[DFT-r2SCAN] ordered ZnGa0.5In1.5O4 [R-3m, No. 166], (0001)-plane biaxial strain: +1.2%: lattice strain perpendicular to the (0001) planes = -0.903 %
[DFT-PBEsol] chalcopyrite ZnSiAs2 [I-42d, No. 122]: m_e* = 0.34 m₀
[DFT (LDA)] ScVAs3I3 [Pm], -1.2% biaxial strain in the (001) plane: magnetic moment = 0.28 Bohr magnetons per atom
[DFT-r2SCAN] α-CsCrCl3 [P63/mmc, No. 194], ISPIN = 1: mean density of states in a window of roughly ±0.2 eV centred on E_F = 1.770 states/eV per atom
[PET-OMAD-S (machine-learned potential)] Cd2Zn2S3Se [P3m1], -1.5% biaxial strain in the (0001) plane: elastic strain energy = 3.533 meV atom⁻¹, average in-plane stress (σ_xx + σ_yy)/2 (tensile > 0) = -1.691 GPa
[DFT-PBEsol] ordered Hf0.25Zr0.5Ti0.25Se2 [I-42m, No. 121]: lowest Γ-point phonon frequency excluding acoustic modes (imaginary reported as negative) = -27.15 cm^-1
[DFT-r2SCAN] sulvanite-type Cu3NbS4 [P-43m, No. 215]: volume = 20.6 Å3/atom [expt.: volume = 20.80 Å³/atom (294 K, diffraction)]
[PBE+U] Al2VO5 [I41/amd, No. 141]: unit cell dimension a = 5.367 Å, cell parameter along the c axis = 12.79 Å
[DFT-PBEsol] B32 LiCd: lowest Γ-point phonon frequency excluding acoustic modes (imaginary reported as negative) = 123.1 cm^-1
[PBE+U] SrNi2Ta2O9 [Cmc21, No. 36]: maximum atom-resolved spin moment = 1.540 μ_B
[GFN1-xTB (tight binding)] ordered Mo0.5W0.5S2 [P-6m2, No. 187], (0001)-plane biaxial strain: -1% (remark: doubtful: it relaxed to a cell whose proportions differ from the given one's by over 8%; without LO-TO splitting): highest optical phonon frequency at Γ = 451 cm^-1
[PET-OMAD-S (machine-learned potential)] ScAsSe2Te, 2D slab: lowest Γ-point phonon frequency excluding acoustic modes (imaginary reported as negative) = 46.41 cm^-1
[DFT-PBEsol] HfTiO4 [P4/nbm], -0.8% biaxial strain in the (001) plane (remark: doubtful): m_h* (harmonic average over directions) = 2.696 m₀
[PET-OMat-S (machine-learned potential)] TiRuCoNi [F-43m, No. 216]: lowest Γ-point phonon frequency excluding acoustic modes (imaginary reported as negative) = 161.7 cm^-1
[DFT-PBEsol] CoPtPd2Si4 [Pm], +1% uniaxial strain along [010]: volume = 13.8 Å3/atom
[DFT-PBEsol] beta-MoSi2 [P6222, No. 180], (0001)-plane biaxial strain: +1.2% (remark: without LO-TO splitting): highest optical phonon frequency at Γ = 417 cm^-1 [expt.: unstrained MoSi2 (I4/mmm): highest zone-centre phonon = 440 cm⁻¹ (Raman scattering)]
[DFT-PBEsol] HfTiAg [I4mm, No. 107], (100)-plane biaxial strain: +0.5%: cell parameter along the c axis = 11.64 Å, crystal density = 10.11 g/cc, mean nearest-neighbour distance = 2.853 Å, minimum first-shell coordination distance d_min of Ag = 2.831 Å, longest center-to-vertex distance in the Ag coordination polyhedron = 3.086 Å, lattice strain perpendicular to the (100) planes = -0.451 %
[DFT-PBE] TiWRu3Ni3 [Pmm2, No. 25], (100)-plane biaxial strain: +4.5%: longest center-to-vertex distance in the Ti coordination polyhedron = 2.833 Å, lattice strain perpendicular to the (100) planes = -5.862 %
[DFT-r2SCAN] ordered Hf0.5Zr0.5O2 [R-3m, No. 166]: m_h* (harmonic average over directions) = 0.710 m₀
[DFT-r2SCAN] AuCu3-type ScIn3 [Pm-3m] (remark: doubtful): mean density of states in a window of roughly ±0.2 eV centred on E_F = 0.486 states/eV per atom, average Fermi velocity = 6.053 10⁵ m/s
[WC] RuAl2 [I4/mmm, No. 139]: calculated energy band gap = 0.00 eV [expt.: RuAl2 (Fddd): band gap = 0.3 eV (polycrystal, 95% dense, Arrhenius fit of resistivity above 500 K)]
[DFT-PBEsol] Y3AlO6 [Cm, No. 8]: crystal density = 4.659 g/cc, mean nearest-neighbour distance = 2.010 Å, unit cell dimension a = 13.20 Å, b = 3.457 Å, cell parameter along the c axis = 6.096 Å, β angle of the conventional unit cell = 92.93 degrees
[DFT-PBEsol] BiSbSe3, 2D slab, under an in-plane biaxial strain of +1%: mean nearest-neighbour distance = 2.853 Å, distance between the outermost atomic planes = 6.844 Å, minimum first-shell coordination distance d_min of Se = 2.797 Å, longest center-to-vertex distance in the Se coordination polyhedron = 3.053 Å
[MACE-MPA-0 (machine-learned potential)] fluorite-type CoSi2 [Fm-3m, No. 225], uniaxially strained by -3% along [110] (remark: without LO-TO splitting): highest optical phonon frequency at Γ = 336 cm^-1